Simulation summary

DFT-PBEsol gives CoIrAl2O8 (Immm, no. 71) a density of states within about 0.4 eV of the Fermi level of 0.433 states/eV per atom, a spin polarisation near the Fermi level of -21.96 % and a largest spin moment on one atom of 0.509 μB.

r2SCAN+D3(BJ) predicts that carbon-site nitrogen in Ta2CSeTe (P3m1, no. 156) (1 in every 7 substituted) has a density of states within about 0.4 eV of the Fermi level of 0.234 states/eV per atom.

DFT (r2SCAN) gives Au2AgZn (R-3m, no. 166) a lattice constant a of 2.940 Å, a lattice constant c of 26.79 Å, a density of 14.09 g/cm³, a mean distance to the nearest neighbour of 2.748 Å and a shortest distance between two atoms of 2.690 Å.

PBE0-1/3+SOC gives In3Ga2As2Sb3 (R3m, no. 160) a calculated widest gap near the Fermi level of 0.916 eV and a calculated gap between filled and empty levels of 0.916 eV.

optB86b-vdW gives Ta2NbMoSe8 (P-6m2, no. 187) a density of states within about 0.4 eV of the Fermi level of 0.552 states/eV per atom.

DFT (r2SCAN) predicts that Pt2Co3Rh5Ni6 (Fmm2, no. 42) has a density of 11.92 g/cm³, a mean distance to the nearest neighbour of 2.513 Å, a lattice constant a of 5.239 Å, a lattice constant b of 7.306 Å, a lattice constant c of 20.87 Å and a mean distance from Co to its 12 nearest neighbours of 2.610 Å.

r2SCAN+SOC gives niobium-site zirconium in TiNb2Sn (P42/mmc, no. 131) (1 in every 16 substituted) a density of states within about 0.4 eV of the Fermi level of 1.172 states/eV per atom.

rev-vdW-DF2 predicts that a (100) slab of La3Pd (Pnma, no. 62) (thickness t = 7.2 Å) (remark: doubtful: it includes the strain energy of another functional's geometry) has a surface energy of 1.0 J/m2.

DFT-PBEsol predicts that KRbSn2S3 (R-3m, no. 166) has a formation energy of -0.7 eV/atom.

DFT (r2SCAN) predicts that trigonal LuH3 has a lattice constant a of 6.100 Å and a lattice constant c of 6.385 Å. In experiments on LuH3 (P-3c1), a = 6.182, c = 6.441 Å (hexagonal (hcp-LuH3), powder, X-ray diffraction refinement).

hybrid DFT (HSE06) predicts that MgAg2TiS4 (I-4, no. 82) has a formation energy of -1.0 eV/atom.

hybrid DFT (HSE06) gives Zr2ZnN (Cmcm) a density of states within about 0.2 eV of the Fermi level of 0.371 states/eV per atom.